Calculated properties

| compound | symmetry | system | functional | remark | result | observed |
|---|---|---|---|---|---|---|
| Cr3Si | Pm-3n | -3% biaxial strain in the (111) plane | hybrid DFT (HSE06) | - | mean atomic volume 11 A^3/atom | unstrained Cr3Si (Pm-3n): volume = 11.81 Å³/atom (diffraction) |
| Y2LaNC2 | #164 | biaxially strained by +1% in the (0001) plane | DFT-PBEsol | - | lowest optical-branch frequency at the BZ center (negative for an imaginary mode) 105.9 1/cm | - |
| CuCdLa2 | #38 | - | hybrid DFT (HSE06) | - | mean atomic volume 28 A^3/atom | - |
| HgTl2PbBr4 | C2/m | - | hybrid DFT (HSE06) | - | formation energy per atom -0.9 eV per atom | - |
| LaY3Sb2Se2 | Pm | - | DFT (r2SCAN) | - | lowest optical-branch frequency at the BZ center (negative for an imaginary mode) 67.23 1/cm | - |
| Co2IrNi | #22 | - | HISS | doubtful: the cell isn't fully relaxed | calculated bandgap energy 0.0 eV | - |
| SnPd2SrP | #107 | - | DFT-PBEsol | without LO-TO splitting | highest Γ-point phonon frequency 259 1/cm | - |
| Ti2WTaC4 | #160 | - | PET-OMAD-S (machine-learned potential) | - | lowest optical-branch frequency at the BZ center (negative for an imaginary mode) 80.83 1/cm | - |
| AuCaBa2 | #123 | - | PET-MAD-S 1.6 (machine-learned potential) | - | single-crystal elastic constant C44 12.06 GPa; ν (Hill average) 0.243; polycrystalline longitudinal sound velocity 2.688 km s⁻¹; shear sound speed (polycrystalline) 1.566 km s⁻¹; Debye temperature from elastic constants 148.6 K | - |
| InBP2 | #26 | - | MS1 | - | calculated bandgap energy 0.3 eV | - |
| GaInSc6N8 | #160 | - | DFT-PBEsol | - | lowest optical-branch frequency at the BZ center (negative for an imaginary mode) 67.37 1/cm | - |
| Co2WTa3 | #42 | biaxially strained by +0.75% in the (001) plane | DFT (r2SCAN) | without LO-TO splitting | highest Γ-point phonon frequency 344 1/cm | - |